{"compound": "Mo6PbS8", "space_group": "R-3", "measured": "volume = 18.63 Å³/atom (diffraction)", "method": "PET-OMat-S (machine-learned potential)", "volume [Å³ per atom]": 19.3}
{"compound": "Al3As2Sb", "space_group": "No. 156", "method": "GGA-PBEsol", "remark": "doubtful", "mean electron effective mass [electron masses]": 0.10}
{"compound": "BiNbO4", "space_group": "Cmmm", "method": "GGA-PBE", "mean electron effective mass [electron masses]": 0.52}
{"compound": "GeSi5", "space_group": "No. 12", "system": "-1% strain applied along the [010] axis", "method": "GFN1-xTB (tight binding)", "volume [Å³ per atom]": 22.3}
{"compound": "SiO2", "space_group": "P6222", "system": "+1% uniaxial strain along [0001], other dimensions held", "measured": "unstrained SiO2 (phase not stated): band gap = 9.0 eV (300 K)", "method": "r²SCAN", "theoretical band gap [eV]": 6.23}
{"compound": "Sc2ZnGeO6", "space_group": "P-6m2", "method": "rSCAN", "theoretical band gap [eV]": 0.34}
{"compound": "Pb2Cs2Cl5Br", "space_group": "No. 65", "method": "LDA", "remark": "doubtful: it includes the strain energy of another functional's geometry", "formation energy [eV per atom]": -1.76}
{"compound": "chalcopyrite GaCuSe2", "measured": "volume = 21.76 Å³/atom (293 K, diffraction)", "method": "GGA-PBEsol", "volume [Å³ per atom]": 21.5}